{"formula": "rhombohedral AuIr3Sr2", "sg": "R-3m, #166", "xc": "DFT-PBEsol", "volume per atom [A^3/atom]": 19}
{"formula": "tetragonal Al2CO", "sg": "I-42d, #122", "xc": "PET-OMAD-S (machine-learned potential)", "remark": "without LO-TO splitting", "highest Γ-point phonon frequency [1/cm]": 794}
{"formula": "Rb2FCl", "sg": "R-3m", "xc": "DFT (LDA)", "volume per atom [A^3/atom]": 26}
{"formula": "triclinic Nb5O12TaZr2", "sg": "P1, #1", "xc": "AM05", "remark": "doubtful: it includes the strain energy of another functional's geometry", "formation energy from the elements [eV/atom]": -2.7}
{"formula": "triclinic O2Sc", "sg": "P-1, #2", "xc": "MS-B86bl", "N(E) within ~0.2 eV of EF [states/eV per atom]": 0.318}
{"formula": "Ta3MoAl2C2", "sg": "P3m1", "xc": "PET-OMAD-S (machine-learned potential)", "incompressibility [GPa]": 186}
{"formula": "GeSi2", "sg": "P-3m1", "case": "+3% biaxial strain in the (0001) plane", "xc": "WC", "strain energy Es [meV atom⁻¹]": 22.39, "average in-plane stress (tensile positive) [GPa]": 5.442}
{"formula": "cubic ordered MgS0.25Se0.75", "sg": "Pm-3m, #221", "case": "under 3 GPa pressure", "xc": "GLLB-SC", "calculated smallest direct gap [eV]": 4.160}
{"formula": "trigonal ordered Ge0.75Si0.25", "sg": "P3m1, #156", "xc": "DFT-PBEsol", "volume per atom [A^3/atom]": 22}
{"formula": "tetragonal As4Mg2SiSn", "sg": "I-4, #82", "xc": "DFT-PBEsol", "elastic stiffness constant C13 [GPa]": 47.03, "elastic stiffness constant C33 [GPa]": 68.51, "elastic stiffness constant C44 [GPa]": 34.70, "Hill-averaged Poisson ratio": 0.312, "longitudinal wave speed cL in a polycrystal [km s⁻¹]": 4.670, "aggregate shear-wave velocity VS [km s⁻¹]": 2.440}
{"formula": "FeSi-type GeRu", "case": "+2.25% biaxial strain parallel to (111)", "xc": "B3PW91", "remark": "doubtful", "calculated smallest direct gap [eV]": 1.053, "expt.": "unstrained GeRu (B20 cubic, P213): band gap = 0.15 eV (ceramic, electrical resistivity)"}
{"formula": "Pd9Al2Cd", "sg": "P-3m1", "xc": "MS-B86bl", "volume per atom [A^3/atom]": 15}